First-principles data

compound; symmetry; system; functional; remark; result; expt.
KSrP; #129; -; PBEsol; -; atomic volume 34.9 Å^3/atom; -
LaSF; P4/nmm; -0.5% biaxial strain in the (001) plane; PET-MAD-S 1.6 (machine-learned potential); -; atomic volume 19.0 Å^3/atom; unstrained LaSF (P4/nmm): volume 18.96 Å³/atom (diffraction)
VTaCSe2; #156; -; PET-OMat-S (machine-learned potential); doubtful: it includes the strain energy of another functional's geometry; heat of formation -0.72 eV/atom; -
TaMnPt6; #123; -; PET-OMat-S (machine-learned potential); -; lowest optical phonon frequency at Γ (imaginary shown as negative) 79.67 cm^-1; -
TaPtSi; #216; -; WC; doubtful: it includes the strain energy of another functional's geometry; heat of formation -0.32 eV/atom; -
Pt2AuSn4; #166; +3% biaxial (0001) strain at constant perpendicular cell length; r²SCAN-L; -; calculated band gap Eg 0.00 eV; -
V4Mo3Ru2; P-3m1; at 2 GPa; M06-SX; -; density of states N(E) averaged over approximately EF ± 0.2 eV 0.347 states/eV per atom; -
Pt2Ge3; P63/mmc; -; AM05; -; heat of formation -0.40 eV/atom; -
4Ha-TaSe2; -; ε_biax = +1.5% in the (0001) plane; r²SCAN+D3(BJ); -; ε⊥ (normal to the (0001) plane) -0.497 %; -
HfSi5N8; #82; ε_biax = +1% in the (001) plane; B3PW91; -; calculated band gap Eg 5.15 eV; -
Ta2VFe3; R-3m; -; LDA; doubtful; "elastic stiffness constant C44 79.72 GPa; Poisson's ratio (Voigt–Reuss–Hill average) 0.327; polycrystalline longitudinal sound velocity 5.774 km/s; aggregate shear-wave velocity VS 2.929 km/s; elastic-constant Debye temperature TD 421.3 K"; -
In3Al4P4Sb3; #160; -; LDA; -; density of states N(E) averaged over approximately EF ± 0.4 eV 0.130 states/eV per atom; -
BaCaV2O7; #5; -; PBEsol; -; compression modulus 64 GPa; -
Sc4ZrLi5; #123; -; r²SCAN+D3(BJ); -; atomic volume 20.2 Å^3/atom; -
CsNaMgPb; Ama2; -1.5% uniaxial strain along [001]; r2SCAN; doubtful: the average over energy may be far from the value at the Fermi level itself, and can even change the other way; density of states N(E) averaged over approximately EF ± 0.2 eV 0.270 states/eV per atom; -
Cs2SiS3; #12; +1% strain applied along the [100] axis; PET-OMat-S (machine-learned potential); -; atomic volume 35.3 Å^3/atom; -